First-principles data

Q: What does mBEEF give for pentacopper silicide (R32) (at the lattice parameters of Cu5Ge)?
A: The theoretical band gap is 0.0 eV.

Task: estimate the r2SCANh result for Pb4Se3S (Cm) (on the lattice of Sn4Se3S).
Answer: theoretical min. direct gap 1.916 eV

Task: estimate the DFT-PBEsol result for Ba2C3CdN6 (C2/m).
Answer: maximum phonon frequency at Γ (simulation cell) 2030 cm-1

Task: estimate the hybrid DFT (HSE06) result for Ag2NaLiZn2Se4 (C222) (on the lattice of K2NaLiZn2Se4).
Answer: theoretical min. direct gap 1.251 eV

Q: What does DFT (r2SCAN) give for Cd3Hg3S2Se4 (P3m1)?
A: The a-axis lattice constant is 4.297 Å, the c is 21.03 Å, the density ρ is 6.513 g/cm³ and the mean nearest-neighbor separation is 2.609 Å.

Q: What does DFT-PBEsol give for In4Ga2Sb5As (P3m1) (remark: doubtful)?
A: The κ_L along the c axis at 300 K is 6.460 W/(m K).

Task: estimate the DFT-PBEsol result for FeNbTi (Imma).
Answer: longitudinal wave speed c_L in a polycrystal 6.120 km/s, transverse acoustic velocity v_T in polycrystalline form 3.059 km/s and θ_D^el 419.3 K

Task: estimate the SOGGA result for In2Si2O7 (C2/m) (+1% uniaxial strain along [001]) (remark: without LO-TO splitting).
Answer: maximum zone-center phonon frequency (no LO-TO splitting) 1128 cm-1
As measured, unstrained In2Si2O7 (C2/m) has a highest zone-centre phonon of 1175 cm⁻¹ (infrared spectroscopy).